Simulation summary

* CsZnSnF5 (space group P-1): DFT-r2SCAN net magnetic moment 0.0 μB/atom
* BiAc2I2 (space group R-3m): vdW-DF3-opt2 net magnetic moment 0.0 μB/atom
* W2ZnO2S5 (space group C2): r2SCAN+D4 net magnetic moment 0.0 μB/atom
* TcCuO4 (space group I-4): r2SCAN+rVV10 theoretical band gap 1.0 eV
* VN gate on the HfO2/SiO2 dielectric bilayer (1.8 nm/0.7 nm) with 3 O-plane and 4 contact-plane sites unoccupied and a cap plane containing 1 aluminum and 1 scandium atoms: our DFT code (LDA) threshold voltage 0.852 V, log10 of the gate leakage -8.83 A/cm², effective work function 5.06 eV, work of separation 7.82 J/m²
* strained Si:As (N_As = 3×10¹⁴ cm⁻³, ε = −0.4%): VASP (r2SCAN) binding energy 39.3 meV, rms radius 2.89 nm, freeze-out temperature 55.8 K
* CuGaSe2, doped with 10^15 cm⁻³ As, grown at 350 °C with anion share 1 and copper share 0.9: VASP (PBEsol with hybrid band edges) log10 of the holes per cm³ 16.49, acceptor level 0.0597 eV, log10 of the compensating charge per cm³ 18.93, supersaturation -0.267 eV
* zinc on a film of 3 MgS atomic layers on (110)-oriented InP: our DFT code (PBE) electron barrier 0.793 eV, log10 of the density of mid-gap states 12.16 per eV and cm², work of separation 0.748 J/m²
* (001)-oriented K2NiF4-type Ca2SiO4 surface (space group I4/mmm): DFT-r2SCAN surface energy 0.9 J/m2
* (211)-oriented Tl2AcBa surface (space group Fm-3m): r2SCAN+rVV10 work function 2.8 eV
* AlNaK4O4 (space group Pban): DFT-r2SCAN net magnetic moment 0.0 μB/atom
* Au2Ca (space group I4/mmm): r2SCAN+rVV10 formation energy -0.7 eV/atom
* Si: silicon with 1 Ge and 1 Sb added, and 3 Si removed, in charge state −1, structure e4d7e5: DFT-r2SCAN energy from the start -0.90 eV
* Y2BaTe4 (space group Pnma): r2SCAN+rVV10 density 5.54 g/cm³, energy above competing phases -42 meV/atom, cohesive energy 4.84 eV/atom
* ThNCl (space group P4/nmm): DFT-HSE06 volume 19 Å³/atom
* beta-CuI (space group P-3m1): HSE06+D3 net magnetic moment 0.0 μB/atom
* (210)-oriented PtMgP surface (space group Pnma): PET-MAD, on a structure that it relaxed and DFT didn't adsorption energy of H by a learned potential, which relaxed the structure -0.33 eV, adsorption energy of OH by a learned potential, which relaxed the structure -0.89 eV, adsorption energy of H less that of OH by a learned potential, which relaxed the structure 0.56 eV
* O in strained Al12Ga36N48 (ε = +1.5%): HSE (32% exact exchange) with Kumagai-Oba charge correction (+/−) depth -0.269 eV, optical ionisation energy 1.34 eV
* Ba2CaCrO6 (space group Fm-3m): DFT-r2SCAN density 5.56 g/cm³, energy above competing phases 98 meV/atom, cohesive energy 5.32 eV/atom
* CsMoO2F3 (space group Imma): DFT-r2SCAN density 4.11 g/cm³, cohesive energy 4.80 eV/atom; vs measured: CsMoO2F3 (phase not stated): density 4.21 g/cm³ (X-ray density, powder X-ray diffraction)
* S in strained Al36Ga12N48 (ε = +1%): HSE (32% exact exchange) energy over the unstrained binaries 6 meV per cation
* CdSb2O4 (space group P2/m): r2SCAN+D4 net magnetic moment 0.0 μB/atom
* AlCoO3 (space group R3c), ion: Cu, by: interstitial: the learned potential PET-MAD (on structures that it relaxed and DFT didn't) migration barrier for interstitial Cu, by a learned potential 4.02 eV, migration barrier for interstitial Cu in all three directions, by a learned potential 4.02 eV
* TaGdO4 (space group P2/c): DFT-r2SCAN volume 13 Å³/atom; vs measured: volume 12.61 Å³/atom (diffraction)
* Cu3Pd overlayer on the Cu(111) substrate at 50 °C: VASP (RPBE) lowest exchange energy with the second layer 0.07 eV, M-CO stretch of atop CO 384 cm⁻¹, desorption temperature 208 K, CO coverage 0.050 ML
* monoclinic HfO2(−111) surface with an additional 2 F and 1 H (configuration 782706): DFT-r2SCAN energy from the start -0.55 eV
* RhScSr3O6 (space group R-3c), ion: Cu, by: interstitial, directions: 1: r2SCAN (on a learned potential's structures, which DFT didn't relax again where its forces were small, with any size correction from that potential's own relaxations) migration barrier for interstitial Cu 0.87 eV
* perovskite ErLaO3: DFT-r2SCAN density 7.89 g/cm³, energy above competing phases 3 meV/atom
* CrB-type GaLa: r2SCAN, with faces that a learned potential relaxed and DFT didn't formation energy of a 5 nm particle, from slabs that a learned potential relaxed and DFT didn't -0.467 eV per atom
* IrB (space group P63/mmc): DFT-PBE volume 11 Å³/atom
* 0.8-micron-thick In2AsP with 1E15/cm³ doping: VASP (mBJ) breakdown voltage 31.6 V, log10 of the tunnelling current at breakdown -5.72 A/cm², electrons' ionisation threshold 3.02 eV, electrons' drift velocity at breakdown 0.459 10⁷ cm/s
* Ruddlesden-Popper ZrBa2S4: DFT-r2SCAN volume 28 Å³/atom